DFT results

Compound	Space group	System	Functional	Remark	Result	measured
orthorhombic TiSi₂O₆	No. 21	-	PBE	-	volume per atom 16 Å3/atom	-
orthorhombic Ga₂AlPAs₂	No. 44	(0 1 0)-oriented surface, 4.0 Å film	PBE	-	EA 3.5 eV	-
tetragonal Nb₃MoCN₂	No. 107	(1 0 0)-oriented surface, 4.4 Å film	PBEsol	-	surface energy per unit area 1.6 J/m^2	-
α-SnO	-	aluminum incorporated on the tin sublattice, 1 in 16	PBE+D3(BJ)	-	a-axis lattice constant 3.816 Å; c lattice constant 4.673 Å; average nearest-neighbor distance at the 4-coordinate dopant site 1.831 Å; volume change per atom -2.492 %	-
Bi3SbTe6	-	neutral Sb-on-Bi antisite (site 2 of 3) in a sheet, 20-atom cell, from the pure elements	PBEsol	doubtful: it includes the strain energy of another functional's geometry	defect formation enthalpy ΔH_f 0.3 eV	-
tetragonal Li₂LuCl₅	No. 87	-	PBE	doubtful: it includes the strain energy of another functional's geometry	heat of formation -2.0 eV atom⁻¹	-
orthorhombic Fe₂CoNi₅	No. 47	chromium incorporated on the iron sublattice, 1 in 8	SevenNet-l3i5 (machine-learned potential)	-	ΔE_sub -0.1 eV	-
MgSnCdZnO4	Pmmm	-	MACE-MPA-0 (machine-learned potential)	doubtful: the cell and its end members may not have kept one structure	mixing energy relative to Mg₂CdZnO₄ and Sn₂CdZnO₄ in the P4/mmm structure 51.27 meV per atom	-
rhombohedral ordered Si₀.₅Ge₀.₂₅Sn₀.₂₅	No. 160	(11-20)-oriented surface, 4.1 Å film, hydrogen-capped	PBE	-	theoretical E_g 1.9 eV	-
monoclinic ordered W₀.₅Mo₀.₅STe	No. 8	sheet, 2 layers	HSE06@PBE	-	EA 3.5 eV	-
orthorhombic Ni₃RuGeSi	No. 31	-	LDA	doubtful: it includes the strain energy of another functional's geometry	heat of formation -0.5 eV atom⁻¹	-
delta-TiN	-	(1 1 0)-oriented surface, 6.0 Å film	LDA	-	E_vac − E_F 3.3 eV	TiN (Fm-3m): work function = 4.7 eV
rhombohedral GaBAsSb	No. 160	-	PBE+D3(BJ)	-	theoretical smallest valence-to-conduction band gap at the same k-point 0.879 eV	-
triclinic Bi₃Sb₃Se₄Te₅	No. 1	phosphorus incorporated on the selenium sublattice (next to 3 Bi), 1 in 8	PBE+D3	doubtful: it includes the strain energy of another functional's geometry	ΔE_sub 1.4 eV	-
orthorhombic ordered PdGe₀.₅Si₀.₅	No. 26	zinc incorporated on the silicon sublattice, 1 in 8	r2SCAN	doubtful: it includes the strain energy of another functional's geometry	ΔE_sub -0.4 eV	-
In2PSb	R3m	-	PET-OMat-S (machine-learned potential)	-	volume per atom 31 Å3/atom	-
hexagonal HfB₂	-	-	PET-OMAD-S (machine-learned potential)	-	volume per atom 10 Å3/atom	volume = 9.90 Å³/atom (diffraction)
orthorhombic ordered Si₀.₅Ge₀.₅	No. 25	(0 1 0)-oriented surface, 21.8 Å film, hydrogen-capped	LDA	-	surface energy referenced to the bulk and molecular H₂ 0.072 J/m^2	-
rhombohedral ordered LiTa₀.₅Nb₀.₅O₃	No. 146	titanium incorporated on the tantalum sublattice, 1 in 4	r²SCAN+rVV10	doubtful	total spin magnetic moment of the cell 1 μ_B	-
orthorhombic CrB₄	No. 71	(1 1 0)-oriented surface, 7.3 Å film	PBEsol	-	E_vac − E_F 5.3 eV	-
HfVSi	P4/nmm	Ge substituting for Si, 1 in 8	PBEsol	-	density of states N(E) averaged over approximately E_F ± 0.4 eV 0.478 states/eV per atom	-
ilmenite-type MgGeO3	R-3	(0001) surface, 9.2 Å film	PBE+rVV10L	-	EA 2.1 eV	-
orthorhombic Ta₂O₅	No. 59	(0 1 0)-oriented surface, 6.5 Å film	PBEsol	-	surface energy per unit area 0.8 J/m^2	-
CaCu2O2	I41/amd	-	MACE-MPA-0+D3(BJ) (machine-learned potential)	-	volume per atom 13 Å3/atom	-
cubic ordered K₀.₅Na₀.₅Ta₀.₅Nb₀.₅O₃	No. 216	-	PBEsol	-	average electron effective mass 0.39 m0	-
trigonal Au₃Mg₂	No. 164	(0001)-oriented surface, 16.8 Å film	LDA (VWN)	-	theoretical E_g 0.0 eV	-
GeTe	-	(11-20) film, about 8 Å thick, with Pb for the outermost Ge	r²SCAN+rVV10	-	theoretical E_g 0.7 eV	-
monoclinic ordered Al₀.₇₅In₁.₂₅NP	No. 8	-	SevenNet-l3i5 (machine-learned potential)	-	compression modulus 85 GPa	-
half-Heusler ScPdSb	No. 216	(1 1 0)-oriented surface, 8.9 Å film	PBEsol	-	valence band maximum below the vacuum level 3.9 eV	-
trigonal ordered WTaS₁.₅Te₂Se₀.₅	No. 156	-	rVV10	-	volume per atom 23 Å3/atom	-
rhombohedral ordered Zr₀.₅Ti₀.₅N	No. 166	-	PBEsol	-	density of states N(E) averaged over approximately E_F ± 0.4 eV 0.380 states/eV per atom	-
monoclinic ordered Sc₀.₄In₀.₄Al₀.₂N	No. 12	neutral aluminum-on-indium antisite, 30-atom cell, from the pure elements	r2SCAN	-	defect formation enthalpy ΔH_f -2.5 eV	-